DFT results

* Li₃Ag₃Sn₂ (Pmm2, #25), Snᵢ⁰ center, -1% biaxial strain in the (001) plane of the ordered structure, 32-atom supercell: r²SCAN DOS within ~0.4 eV of E_F 0.230 states/eV per atom
* NiCu9 (P-6m2), Ag substituting for Cu (site 1 of 5), 3.7% Ag: GGA-PBEsol DOS within ~0.4 eV of E_F 0.452 states/eV per atom, total magnetic moment per cell 0.005 μB, maximum local spin moment 0.002 μB
* Sb2Se2Te (R3m): HSE06@PBE (remark: doubtful: the step to a band edge, which was taken from another method's bands, may not hold here) computed lowest direct bandgap 0.217 eV
* AuBr (Fddd), Se substituting for Br, under +2% of biaxial strain in the (110) plane, 1 in 16: GGA-PBE energy of substitution 0.85 eV
* Ge₂Si (I4/mmm, #139): LDA V/N 17.0 Å³/atom
* Fe₅Co₂Ni₃ (P2/m, #10), (1 1 0) face, 6.4 Å thick layer: GGA-PBEsol DOS within ~0.2 eV of E_F 1.019 states/eV per atom, spin polarization near E_F -61.03 %, maximum local spin moment 2.855 μB
* Rb₂NiTe₂ (Immm, #71), (0 1 0) face, 16.3 Å thick layer: GGA-PBE surface energy per unit area 0.32 J m-2
* CuGaSSe (Cc, #9): PET-OMAD-S (machine-learned potential) compression modulus 74 GPa
* C49 zirconium disilicide, (0 0 1) face, 9.2 Å thick layer: r²SCAN work function Φ 4.35 eV [experiment: ZrSi2 (Cmcm): work function = 3.9 eV]
* orthorhombic magnesium germanium nitride (Pna2₁, #33), (1 0 0) face, 13.7 Å thick layer: LDA ionisation energy 5.11 eV
* Hf₃ZrC₃N (Pmmm, #47), V_C⁰ center (next to 6 Hf), simulation box of 32 atoms: GGA-PBE mean outward displacement of first-shell atoms from the defect site 0.097 Å, largest displacement of a host atom 0.109 Å
* tetrataenite (NiFe), (1 1 0) face, 8.9 Å thick layer: GGA-PBE work function Φ 4.56 eV
* GaAlO3 (Cc), (010) surface, 5.6 Å film: GGA-PBEsol CBM depth below vacuum 4.01 eV
* SnSi₃C₄ (P3m1, #156), (112̄0) face, 6.4 Å thick layer: HSE computed lowest direct bandgap 1.700 eV
* γ-MoC (P-6m2), (11-20) surface, 4.3 Å film: GGA-PBEsol DOS within ~0.2 eV of E_F 0.633 states/eV per atom
* InGa2P3 (Imm2), (010) surface, 17.7 Å film: GGA-PBEsol CBM depth below vacuum 4.48 eV
* MoSeTe (P3̄m1, #164), free-standing 2D crystal, 1L: LDA (remark: doubtful) CBM depth below vacuum 3.63 eV
* PdNiSi₂ (Pmc2₁, #26), (0 1 0) face, 17.5 Å thick layer: GGA-PBE (remark: doubtful: it includes the strain energy of another functional's geometry) surface energy per unit area 1.75 J m-2
* NbSiC2 (P63mc): PET-MAD-S 1.6 (machine-learned potential) V/N 12.3 Å³/atom
* NiCu₂Al₃, (101̄0)-oriented film, around 7 Å thick, {211} surface in the parent cubic setting, substitutional Sn on the outermost Al sites: GGA-PBE work function Φ 4.32 eV
* CuAu-type InGaAs₂, Ga_As⁰ center, referenced to the elemental phases, 32 atoms per supercell, biaxial ε_∥ = +1.5% in (001): RPBE+D3 (remark: doubtful: it includes the strain energy of another functional's geometry) E_form 1.76 eV
* TaWN₂ (P3m1, #156), (112̄0) face, 4.5 Å thick layer: GGA-PBE work function Φ 3.23 eV
* AuCuSn₂ (P3̄m1, #164), (112̄0) face, 6.3 Å thick layer: GGA-PBEsol surface energy per unit area 0.92 J m-2
* SnSSe (P6₃mc, #186), As_Se center, (0001) biaxial strain ε_∥ = +1.6% (ordered-cell indexing), 1 of 8 sublattice sites: HSE (remark: doubtful: the k-mesh, or the interpolation on it, may be too coarse) computed largest energy gap near the Fermi level 0.266 eV, computed gap between the highest occupied and lowest unoccupied levels 0.266 eV, total magnetic moment per cell 1 μB, maximum local spin moment 0.250 μB [experiment: SnSSe (alloy, P-3m1): band gap = 1.59 eV (nanostructure, diffuse reflectance)]